DFT results

TlGa₃Al₂P₆ (P3m1, #156)
functional: SevenNet-0 (machine-learned potential)
volume per atom: 22.1 Å³/atom

ordered Mg₀.₅Zn₀.₅O (P4/mmm, #123), at 5 GPa
functional: DFT-PBEsol
calculated direct gap E_g,dir: 3.115 eV
experiment: Mg0.5Zn0.5O (alloy, P63mc): band gap = 4.5 eV (film)

Al2SiSe (I-42d)
functional: DFT-PBEsol
volume per atom: 23.3 Å³/atom

ordered In₀.₂Ga₀.₈P₀.₂As₀.₈ (R3m, #160), at 1 GPa
functional: DFT-r2SCAN
volume per atom: 23.0 Å³/atom

Zr₆PtIn (Pm-3, #200)
functional: r²SCAN+SOC
enthalpy of formation: -0.45 eV per atom

V5Ni (Cmmm)
functional: SevenNet-0 (machine-learned potential)
lowest Γ-point phonon frequency excluding acoustic modes (imaginary reported as negative): 48.70 cm^-1

lithium niobite (LiNbO₂), +1% uniaxial strain along [11-20]
functional: optPBE-vdW
strain energy E_s: 1.030 meV/atom
stress along the uniaxial loading direction (positive for tension): 3.689 GPa

Tl₂MnSnTe₄ (I-42m, #121)
functional: MACE-MPA-0 (machine-learned potential)
enthalpy of formation: -0.27 eV per atom

ordered Sr₀.₅Ca₀.₅GeSe₂ (P2/m, #10), +1.2% biaxial strain in the (001) plane
functional: DFT-PBEsol
remark: without LO-TO splitting
highest phonon wavenumber at q = 0 (without LO–TO splitting): 202 cm^-1

Al2BPAs2 (P3m1), at 12 GPa
functional: revM11
calculated direct gap E_g,dir: 5.948 eV

Au₂AgIn₂Sn (P-4m2, #115), -2.25% biaxial strain in the (001) plane
functional: DFT-HSE06
volume per atom: 23.1 Å³/atom

ordered PbS₀.₄Se₀.₄Te₀.₂ (R3m, #160), +2% uniaxial strain along [0001], other dimensions held
functional: DFT-HSE06
calculated E_gap: 0.97 eV

In₃PAsSb (Cm, #8)
functional: DFT-r2SCAN
calculated E_gap: 0.00 eV

TaCu₃ (P4/mmm, #123)
functional: WC
density of states within about 0.2 eV of the Fermi energy: 0.580 states/eV per atom
average electron speed at the Fermi level: 5.185 10⁵ m/s

TaVMo2 (Cmmm)
functional: optB86b-vdW
remark: doubtful: it includes the strain energy of another functional's geometry
enthalpy of formation: -0.09 eV per atom

Hf₃TeSe₅ (P31m, #157)
functional: rev-vdW-DF2
remark: doubtful: the gap is so narrow that the bands may be inverted
electron effective mass: 0.41 m_e

MgCdNb₂S₇ (C2, #5)
functional: DFT-r2SCAN
electron effective mass: 0.49 m_e

ordered BaSn₀.₅Ge₀.₅ (Amm2, #38), +2.25% biaxial strain in the (001) plane, other dimensions held
functional: MACE-MPA-0 (machine-learned potential)
lowest Γ-point phonon frequency excluding acoustic modes (imaginary reported as negative): 55.56 cm^-1

ordered CaS₀.₇₅Se₀.₂₅ (P4/mmm, #123), at 1 GPa
functional: HISS
volume per atom: 23.5 Å³/atom

ZrTeHI (R3m, #160)
functional: DFT-r2SCAN
remark: doubtful: it includes the strain energy of another functional's geometry
enthalpy of formation: -1.00 eV per atom

Sr3ZnO4 (Cmmm)
functional: rigid-ion Morse (force field)
remark: doubtful: it relaxed to a cell whose proportions differ from the given one's by over 8%
lowest Γ-point phonon frequency excluding acoustic modes (imaginary reported as negative): -129.9 cm^-1

CuAlSiSe₄ (I-4, #82)
functional: DFT-PBEsol
G_H: 25.26 GPa
E_Hill: 63.69 GPa
elastic stiffness c11: 66.97 GPa
elastic stiffness c12: 22.66 GPa
elastic stiffness c13: 38.94 GPa

SrMgO₂ (I4₁/amd, #141)
functional: DFT-r2SCAN
calculated E_gap: 4.09 eV

Pb₃Se₄ (Pbam, #55)
functional: DFT (LDA)
remark: doubtful: it includes the strain energy of another functional's geometry
enthalpy of formation: -0.27 eV per atom